Computed values

When Li6Mg5Ni14Cu4Bi16 [R-3m] is calculated with r²SCAN, the volume is 19.6 Å³/atom.
We ran HSEsol on Au8In7SnSe16 [P-4] and found that its volume is 28.2 Å³/atom.
When MgAs2O5 [P-1] is calculated with r²SCAN, the volume is 14.6 Å³/atom.
We ran r2SCAN+rVV10 on TlBiS2 [R-3m] and found that its volume is 26.8 Å³/atom. Experimentally, it has a volume of 26.59 Å³/atom (295 K, diffraction).